Computed values

tetragonal C4 Nb1 Ta3 in I4/mmm, neutral V_{C} (next to 1 Nb and 5 Ta), 32-atom cell, from the pure elements; PET-MAD-S 1.6 (machine-learned potential); formation energy 0.6 eV
BaZnOSe in Pm; GGA-PBE; lattice parameter a 7.223 angstrom; cell parameter along the b axis 3.843 angstrom; c-axis length 13.37 angstrom; density 5.335 g/cm³; mean nearest-neighbour distance 2.270 angstrom; β angle of the conventional unit cell 92.92 degrees
L10 CoPt (110) surface, 5.7 Å film; r²SCAN (remark: doubtful: it includes the strain energy of another functional's geometry); surface formation energy 2.2 J/m^2
orthorhombic Cl1 O1 V1 in Pmmn; PBE+D3(BJ); cell volume per atom 16 A^3/atom [lab value: volume 16.44 Å³/atom (diffraction)]
trigonal Mn1 Te2 Zn1 in P312; GGA-PBE (remark: not the ground state); DOS within ~0.4 eV of E_F 0.496 states/eV per atom; spin polarisation near the Fermi level -3.24 %; largest local magnetic moment (spin contribution) 4.083 Bohr magnetons
tetragonal Te1 Zn1 in I-4m2, neutral Te_{Zn}, under -1% of biaxial strain in the (001) plane, 32-atom cell; GGA-PBE; average outward movement of the atoms coordinating the defect site 0.300 angstrom; maximum atomic displacement in the host lattice 0.429 angstrom
W2Ge3 in I4/mmm, neutral Ge vacancy (14-fold site), 25-atom cell, Ge-rich; GGA-PBEsol; formation energy 1.9 eV
Heusler Ni2MnSn in Fm-3m, (110) surface, 8.6 Å film; MACE-MPA-0 (machine-learned potential); surface formation energy 1.3 J/m^2
Hf3VSi4Ge4 in C222; SevenNet-0 (machine-learned potential); compression modulus 140 GPa
rhombohedral Ca1 Cl2 in R-3m, Br_{Cl}, 1 in 32; HSE03; calculated maximum gap around the Fermi energy 6.357 eV; calculated energy of the lowest unoccupied state relative to the highest occupied state 6.357 eV [lab value: undoped Ca1 Cl2 (Pnnm): band gap 10.5 eV (single crystal, XPS and quantum yield)]
orthorhombic Co1 Ni2 Si6 (100) surface in Immm, 7.6 Å film; GGA-PBEsol; surface formation energy 1.6 J/m^2
CdZnSe2 in P3m1, (11-20) surface, 4.1 Å film; GGA-PBEsol; mean nearest-neighbour distance 2.419 angstrom; distance between the top and bottom atomic planes of the slab 2.704 angstrom; smallest interatomic separation 2.368 angstrom
alpha-quartz SiO2, N_{O}, 5.56% N; GGA-PBEsol; lattice parameter a 4.969 angstrom; c-axis length 5.460 angstrom; mean dopant-site bond length (CN = 2) 1.707 angstrom; ΔV/V (per-atom volumes) 0.712 %
trigonal Al1 As1 Ga2 P2 (11-20) surface in P3m1, 9.8 Å film; GGA-PBEsol; CBM depth below vacuum 4.5 eV
orthorhombic Nb1 Se8 W3 in Pmm2, Bi_{W} (site 3 of 3), 1 in 6; MACE-MPA-0 (machine-learned potential) (remark: doubtful: it includes the strain energy of another functional's geometry); substitutional energy 3.5 eV
cubic Cs1 O6 Rb1 Sb2 in Fm-3m; GGA-PBEsol (remark: doubtful); DOS within ~0.4 eV of E_F 0.160 states/eV per atom